Simulation summary

According to HSE06 hybrid DFT, AgAlTe2 [I-42d] (at 8 GPa) has an average volume per atom of 27 Å3/atom. Experiment gives AgAlTe2 (I-42d) at ambient pressure a volume of 29.31 Å³/atom (diffraction).

At the DFT (PBEsol) level, Ru2LaB2 [Fddd] shows a lowest zone-center optical phonon frequency (negative if imaginary) of 78.43 cm-1, an electron-phonon interaction constant lambda of 0.457 and an electron MFP at 300 K of 4.140 nm.